First-principles data

We ran GGA-PBE on RbSn2IrS6 (C2/m, no. 12) and found that its cell volume per atom is 29.1 Å^3/atom.
When MgS2 (Pa-3) is calculated with r²SCAN, the cell volume per atom is 19.0 Å^3/atom.
When Ta2WC (P-3m1, no. 164) is calculated with GGA-PBE, the cell volume per atom is 14.7 Å^3/atom.
We ran r²SCAN+U on Li17Mn7O22(SeO3) (Cm, no. 8) and found that its cell volume per atom is 8.4 Å^3/atom.
We ran GGA-PBE on As (I-43d, no. 220) and found that its cell volume per atom is 19.6 Å^3/atom. In the lab, As (R-3m) shows a volume of 21.53 Å³/atom (diffraction).
We ran GGA-PBE on KMoF6 (P42/mcm, no. 132) and found that its cell volume per atom is 17.8 Å^3/atom.
We ran HSE06 on Ba2SiO4 (I-42m, no. 121) and found that its cell volume per atom is 21.9 Å^3/atom. Measurements on Ba2SiO4 (Pnma) find a volume of 15.84 Å³/atom (diffraction).
We ran r²SCAN+rVV10 on Na2Se (Pnma, no. 62) and found that its cell volume per atom is 23.5 Å^3/atom. Measurements on Na2Se (Fm-3m) find a volume of 26.31 Å³/atom (diffraction).
When CuCr2Te2SeCl (Ima2, no. 46) is calculated with r²SCAN, the cell volume per atom is 23.6 Å^3/atom.
When K2CdO2 (Ibam) is calculated with r²SCAN, the cell volume per atom is 19.3 Å^3/atom. Experiment gives K2CdO2 (Pbcn) a volume of 19.20 Å³/atom (diffraction).
When LiGaI4 (P21/c) is calculated with HSE06+D3, the cell volume per atom is 33.8 Å^3/atom.
When K2CuAuCl6 (C2/m, no. 12) is calculated with r²SCAN+rVV10, the cell volume per atom is 24.9 Å^3/atom.
When YSeF (I4/mmm, no. 139) is calculated with r²SCAN, the cell volume per atom is 25.5 Å^3/atom. In experiments on YSeF (Pnma), the volume is 21.28 Å³/atom (diffraction).
When NbMo2F9 (P-3m1, no. 164) is calculated with r²SCAN+U, the cell volume per atom is 17.5 Å^3/atom.
We ran r²SCAN+rVV10 on Cs2NaIrI6 (Fm-3m) and found that its cell volume per atom is 38.7 Å^3/atom.
We ran r²SCAN on K2Mg(CO3)2 (Cm, no. 8) and found that its cell volume per atom is 13.1 Å^3/atom.
We ran GGA-PBE on BiRhTe (Pca21, no. 29) and found that its cell volume per atom is 24.0 Å^3/atom.
When Hf3Zr2RuSn3 (P63/mcm, no. 193) is calculated with r²SCAN, the cell volume per atom is 21.2 Å^3/atom.
When CsSi (Cmcm, no. 63) is calculated with r²SCAN, the cell volume per atom is 38.3 Å^3/atom. When CsSi (P-43n) is measured, the volume is 38.53 Å³/atom (293 K, diffraction).
When CaCdSb2 (Imm2, no. 44) is calculated with r²SCAN+rVV10, the cell volume per atom is 27.3 Å^3/atom.
We ran r²SCAN on Ba4Sr3Co2O10 (Immm, no. 71) and found that its cell volume per atom is 16.7 Å^3/atom.
We ran HSEsol on WI2Cl4 (P-1, no. 2) and found that its cell volume per atom is 30.9 Å^3/atom.
When Cu2IO6 (P2, no. 3) is calculated with r²SCAN+rVV10, the cell volume per atom is 10.4 Å^3/atom.
We ran r²SCAN on Na4NiPtP4 (C2/m) and found that its cell volume per atom is 20.1 Å^3/atom.
When Rb2LiFeO4 (Cmc21, no. 36) is calculated with PBE0, the cell volume per atom is 16.7 Å^3/atom.
When Cs2SrBr2Cl2 (I4/mmm) is calculated with r²SCAN+rVV10, the cell volume per atom is 40.2 Å^3/atom.
When Fe3F8 (C2/m, no. 12) is calculated with r²SCAN+U+rVV10, the cell volume per atom is 12.7 Å^3/atom.
We ran r²SCAN on LiCeMn4 (F222, no. 22) and found that its cell volume per atom is 19.4 Å^3/atom.
When LuAu4 (I4/m, no. 87) is calculated with GGA-PBE, the cell volume per atom is 19.0 Å^3/atom.
When Zr4Ni3Rh (Amm2) is calculated with r²SCAN, the cell volume per atom is 17.0 Å^3/atom.
When FeCr3S6 (R3, no. 146) is calculated with r²SCAN, the cell volume per atom is 18.5 Å^3/atom.
When TmNi4Be4 (I4/mmm, no. 139) is calculated with GGA-PBE, the cell volume per atom is 11.3 Å^3/atom.